Simulation summary

According to r2SCAN, neodymium manganese oxide (Nd$_{7}$Mn$_{9}$O$_{28}$) in Pm has a compression modulus of 186 GPa.
According to r2SCAN, molybdenum rhenium nitride (MoRe$_{4}$N$_{3}$) in P6$_{3}$/mmc has a compression modulus of 410 GPa.
According to r2SCAN, LiSc3O3 in Pm-3m has a compression modulus of 138 GPa.
According to r2SCAN+U, alpha-CoNaO$_{2}$ has a compression modulus of 159 GPa.
According to PBEsol, copper silver phosphide (Cu$_{3}$AgP$_{8}$) in P2$_{1}$ has a compression modulus of 98 GPa.
At the r2SCAN level, MoNbGeSi$_{3}$ in P4mm shows a compression modulus of 189 GPa.
According to r2SCAN, LiNaGeP$_{2}$ in P2/m has a compression modulus of 39 GPa.
According to r2SCAN+rVV10, MoSCl in F$\bar{4}$3m has a compression modulus of 70 GPa.
According to r2SCAN, aluminum sulfide (Al$_{2}$S$_{3}$) in Pnma has a compression modulus of 48 GPa.
According to r2SCAN+rVV10, silver scandium sulfide (AgScS$_{2}$) in P3m1 has a compression modulus of 77 GPa.
According to r2SCAN, orthorhombic SiAs$_{2}$ in Pbam has a compression modulus of 18 GPa.
At the r2SCAN+rVV10 level, strontium aluminum telluride (SrAl$_{2}$Te$_{4}$) in I422 shows a compression modulus of 29 GPa.
According to r2SCAN+rVV10, Sb$_{2}$Te$_{3}$ in P$\bar{3}$m1 has a compression modulus of 30 GPa. In experiments on Sb2Te3 (alpha, rhombohedral, R-3m), the bulk modulus is 36.1 GPa (powder, equation of state from earlier experiments).
According to r2SCAN, scandium aluminum nitride (ScAl$_{3}$N$_{4}$) in P6$_{3}$mc has a compression modulus of 190 GPa.
At the r2SCAN level, vanadium beryllium silicide (V$_{2}$Be$_{3}$Si) in P6$_{3}$/mmc shows a compression modulus of 186 GPa.
According to PBEsol, Pd2Ag11Zn7 in P4/mmm has a compression modulus of 123 GPa.
At the r2SCAN level, AlSi$_{2}$C$_{2}$N in R3m shows a compression modulus of 220 GPa.
At the r2SCAN level, potassium iridium oxide (KIr$_{2}$O$_{4}$) in P2$_{1}$/m shows a compression modulus of 84 GPa.
At the r2SCAN level, VNbO$_{2}$Cl$_{4}$ in P1 shows a compression modulus of 16 GPa.
At the r2SCAN+rVV10 level, GeSiAs2 in R3m shows a compression modulus of 37 GPa.
At the r2SCAN level, WRe2N in P3m1 shows a compression modulus of 393 GPa.
At the r2SCAN+U level, iron fluoride (Fe$_{2}$F$_{7}$) in Imma shows a compression modulus of 30 GPa.
At the r2SCAN level, titanium nitride (Ti$_{3}$N$_{2}$) in Pnma shows a compression modulus of 215 GPa.
According to r2SCAN+rVV10, GaCuGe$_{2}$P$_{4}$ in P$\bar{4}$2m has a compression modulus of 93 GPa.